CsNa2Sb in Fm-3m by LDA => orientationally averaged effective hole mass (harmonic average) 0.200 m₀, G_VRH 11.10 GPa, polycrystalline Young's modulus (Hill) 28.53 GPa, C11 45.07 GPa, C12 10.57 GPa
Pt3CoO4 in Cc by PBE+U => lattice constant a 8.192 angstrom, unit-cell parameter b 8.182 angstrom, cell length c 5.802 angstrom, angle between the a and c axes of the conventional cell 90.10 deg
tetragonal Cr7V in I4/mmm, tetragonal, at 6 GPa by MACE-MPA-0 (machine-learned potential) => bulk modulus B 242 GPa
cubic Ni11Si5 in Pm-3m, cubic by r2SCAN => enthalpy of formation -0.4 eV atom⁻¹
hexagonal iron disilicide in P6/mmm, hexagonal by PBEsol+SOC => net magnetic moment μ 0.8 μB/atom
alpha-copper gallium oxide, +1.12% shear strain between [1-100] and [0001] by SOGGA11 => calculated E_gap 0.9 eV; vs measured: unstrained CuGaO2 (R-3m): band gap = 2.55 eV (powder, optical absorption)
triclinic C8H7BrO2 in P-1, triclinic, -1% biaxial strain in the (001) plane by HSE06+D3(BJ) => calculated E_gap 3.3 eV
cubic CuCo3O in Pm-3m, cubic by PET-OMat-S (machine-learned potential) => mean atomic volume 12 A^3/atom
tetragonal Fe2NpSi2 in I4/mmm, tetragonal by PBEsol => electronic DOS in a window of about ±0.2 eV centered on the Fermi energy 2.162 states/eV per atom, DOS spin polarization near E_F 71.17 %, largest local magnetic moment (spin contribution) 3.069 μB
cubic AuScBa2O6 in Fm-3m, cubic by LDA => calculated lowest direct bandgap 1.274 eV
MnAl3 in P42/mnm, +1.6% biaxial strain in the (001) plane, other dimensions held by PBEsol+DMFT => largest paramagnetic-state d-shell local moment at long times 0.850 μB, largest instantaneous d-shell magnetic moment 2.040 μB, effective mass enhancement 1.935
W2Co3Ni3 in R32, +2.25% biaxial strain in the (0001) plane by r2SCAN => ε_zz (z normal to the (0001) plane) -2.138 %